First-principles data

* huanzalaite (MgO4W), Co dopant on a W site (Co_{W}), x_Co = 12.5%: LDA+U (remark: doubtful) calculated largest E_g near the Fermi energy 0.800 eV; vs lab value: MgO4W (P2/c): optical gap 4.17 eV (at an unstated temperature, by ultraviolet–visible spectroscopy, on a sample made by solid-state reaction)
* Al3As8Ga2In3 (Cm), Sn dopant on an Al site (Sn_{Al}) (site 1 of 3), 1/9 substitution: HSE06 calculated largest E_g near the Fermi energy 0.978 eV, calculated highest occupied to lowest unoccupied eigenvalue gap 0.000 eV
* Ag2V3 (I4/mmm), (110) surface plane, film thickness 4.2 Å: PBEsol E_vac − E_F 4.47 eV
* beta-AlCo, Cr dopant on a Co site (Cr_{Co}), 1/16 substitution: PBEsol density of states N(E) averaged over approximately E_F ± 0.4 eV 0.532 states/eV per atom, spin polarization around the Fermi energy -11.53 %, net μ_spin per cell 2.517 μ_B, largest atomic spin magnetic moment 2.311 μ_B
* H3LiO6Si2 (Fdd2): LDA (remark: doubtful: it includes the strain energy of another functional's geometry) E_form -2.37 eV per atom
* AgScO2 (C2/m): r2SCAN+rVV10 strong-absorption edge at α = 10 × 10⁴ cm⁻¹ 3.255 eV, reflectance at 589 nm 18.23 %, refractive index at 589 nm 2.490, imaginary part of the refractive index at 589 nm 0.000, refractive index at 193 nm 1.618, imaginary part of the refractive index at 193 nm 1.058
* Cd2ZnS2Te (Cm), (010) surface, 4.1 Å film: PBEsol electron affinity (EA) 3.52 eV
* HfZr3W4Ag4 (I4mm): r2SCAN E_form -0.01 eV per atom